Simulation summary

r2SCAN+rVV10 predicts that a (001)-oriented surface of monoclinic As1 Se3 Te1 (space group P2₁/m) has a WF of 5.20 eV.

r2SCAN gives a (010)-oriented surface of orthorhombic Ge5 Ni3 Pr2 (space group Ibam) (spin polarization neglected) a WF of 4.10 eV.

r2SCAN gives the (01-12) surface of Fe3Co4Ge2 (space group P-3m1) a WF of 4.35 eV.

r2SCAN gives a (301)-oriented surface of tetragonal V4 Zn5 (space group I4/mmm) a WF of 4.60 eV.

r2SCAN gives a (101̄)-oriented surface of monoclinic Pd1 Te5 (space group P2/m) a WF of 4.74 eV.

r2SCAN gives a (011̄2)-oriented surface of trigonal Co2 Fe7 (space group P3̄m1) a WF of 4.37 eV.

r2SCAN predicts that a (103)-oriented surface of tetragonal Pd2 Sr1 Zn2 (space group I4/mmm) has a WF of 3.63 eV.

r2SCAN gives the (10-12) surface of ZrNbGa (space group P63/mmc) a WF of 4.01 eV.

r2SCAN predicts that a (001)-oriented surface of monoclinic Ge1 Sc5 Se5 (space group C2/m) has a WF of 4.31 eV.

r2SCAN gives a (001)-oriented surface of tetragonal Ga1 Sb3 Ta2 (space group P4̄m2) a WF of 4.93 eV.

r2SCAN predicts that a (110)-oriented surface of B20 MnSi (space group P2₁3) has a WF of 4.93 eV.

r2SCAN gives a (001)-oriented surface of tetragonal Ca1 Mn1 Sb2 (space group P4/nmm) a WF of 4.73 eV.

r2SCAN predicts that the (041) surface of MnFe2Ge3 (space group Cmmm) has a WF of 4.50 eV.

r2SCAN predicts that the (001) surface of MnP-type IrSi (space group Pnma) has a WF of 4.83 eV. Measurements on IrSi (Pnma) find a work function of 5.08 eV (photoemission in UHV).

r2SCAN+rVV10 predicts that the (010) surface of In4BiP3 (space group Amm2) has a WF of 4.09 eV.

r2SCAN predicts that a (101̄1)-oriented surface of hexagonal B4 W1 (space group P6₃/mmc) has a WF of 5.11 eV.